## ordered Cd0.75Zn0.25S (P-43m, #215), at the lattice parameters of Cd3ZnSe4
PBEsol results
Hill-averaged Poisson ratio: 0.230
longitudinal wave speed c_L in a polycrystal: 3.889 km/s
speed of sound (shear waves, polycrystal): 2.304 km/s
Debye temperature derived from elastic moduli: 254.3 K

## HfN (P63/mmc), at 5 GPa, started as NiAs type
PBEsol results
lattice parameter a: 3.095 Å
lattice parameter c: 5.575 Å
theoretical density: 13.82 g/cm3
mean nearest-neighbour (NN) spacing: 2.266 Å
shortest Hf–X distance (X any atom): 2.266 Å
experimental value: HfN (NaCl type, Fm-3m) at ambient pressure: density = 13.8 g/cm³ (X-ray density)

## K2Te3 (Pnma, #62), shear strain of +1.2% between the [010] and [001] directions
PBE+D3(BJ) results
theoretical lowest direct bandgap: 0.736 eV

## ordered W0.5Mo0.5N (Pmc21, #26), ε_biax = -2.4% in the (010) plane
WC results
DOS near E_F (about ±0.2 eV): 0.420 states/eV per atom
strain energy E_s: 27.23 meV per atom
mean in-plane normal stress in the tension-positive convention: -18.41 GPa

## ordered Ga0.5Al0.5P (P3m1, #156)
MACE-MPA-0+D3(BJ) (machine-learned potential) results
bulk modulus K: 93 GPa

## BeBrCl (Pbam, #55), uniaxial ε_[001] = -3%, ε_⊥ = 0
PBE+D3(BJ) results
mean nearest-neighbour (NN) spacing: 2.072 Å
d_min(Br–first shell): 2.178 Å
longest Br bond length in the first coordination shell: 2.178 Å

## InSe (R3m, #160), (0001) biaxial strain, ε_∥ = +1.5%, ε_⊥ = 0
PBE+D3(BJ) results
minimum optical phonon frequency ω_min at the Γ point (imaginary modes negative): 38.56 cm⁻¹

## Ba2ZrTiO6 (P4/mmm), +1% uniaxial strain along [001], other dimensions held
PBEsol results
remark: doubtful
effective mass of electrons: 0.67 mₑ

## AgCuAs2S2 (Pmn21), -1% uniaxial strain along [100]
PET-OMAD-S (machine-learned potential) results
strain energy E_s: 0.331 meV per atom
uniaxial stress σ (positive in tension): -0.511 GPa

## MgIr2Al (Fm-3m)
MACE-MPA-0 (machine-learned potential) results
V/N: 14.3 A^3/atom

## Zn2SSe (R3m)
CHGNet 0.3.0+D3(BJ) (machine-learned potential) results
bulk modulus K: 85 GPa

## wurtzite GaN (P63mc)
RPBE results
V/N: 12.2 A^3/atom
experimental value: volume = 11.52 Å³/atom (diffraction)

## NbAg (P4/mmm, #123)
r2SCAN results
theoretical density: 9.645 g/cm3
mean nearest-neighbour (NN) spacing: 2.760 Å
lattice parameter a: 2.760 Å
lattice parameter c: 4.539 Å
shortest Ag–X distance (X any atom): 2.760 Å

## R8 Si (R-3, #148), uniaxial ε_[0001] = +1%, ε_⊥ = 0
SCC-DFTB (tight binding) results
minimum optical phonon frequency ω_min at the Γ point (imaginary modes negative): 133.7 cm⁻¹

## PbZrO2Se (P4/mmm)
PBE results
remark: without LO-TO splitting
highest-frequency Γ mode without LO–TO splitting: 355 cm⁻¹

## CuAu-ordered AlGaN2 (P-4m2)
PBEsol results
V/N: 10.9 A^3/atom